Calculated properties

Task: estimate the PBE result for HfAg3 (space group No. 221).
Answer: volume 19.1 Å³/atom

Task: estimate the PBEsol result for Au3Ag5 (space group No. 6) (uniaxial strain ε = -1% along [100]).
Answer: volume 16.7 Å³/atom

Task: estimate the PBEsol result for Li2F (space group P-3m1) (-0.8% uniaxial strain along [11-20]).
Answer: volume 11.7 Å³/atom

Q: What does PET-OMAD-S (machine-learned potential) give for AuI (space group No. 186)?
A: The volume is 32.4 Å³/atom.
In the lab, AuI (P42/ncm) shows a volume of 32.48 Å³/atom (diffraction).

Q: What does PET-OMat-S (machine-learned potential) give for Cs2Pb2Br5I (space group No. 65)?
A: The volume is 44.9 Å³/atom.

Q: What does PBEsol give for YbMg2Sb2 (space group P-3m1) (-0.75% biaxial strain in the (0001) plane)?
A: The volume is 27.2 Å³/atom.
Measurements on unstrained YbMg2Sb2 (P-3m1) find a volume of 28.24 Å³/atom (diffraction).

Task: estimate the PBE result for Sn3Se2 (space group No. 11).
Answer: volume 29.4 Å³/atom

Q: What does PBE give for NaLaZr2O6 (space group No. 51) (+1.2% (010) biaxial strain)?
A: The volume is 14.0 Å³/atom.

Q: What does PBEsol give for CoNi2Si6 (space group No. 164)?
A: The volume is 12.7 Å³/atom.

Q: What does PBE give for TiWTa2 (space group C2/m) (C2/m order with 44% unlike pairs)?
A: The volume is 17.3 Å³/atom.

Q: What does PBEsol give for PbGeC2 (space group No. 115) (uniaxial strain ε = +1% along [110])?
A: The volume is 14.9 Å³/atom.

Task: estimate the MACE-MPA-0 (machine-learned potential) result for CuAlZr2O6 (space group No. 25) (P = 5 GPa).
Answer: volume 12.7 Å³/atom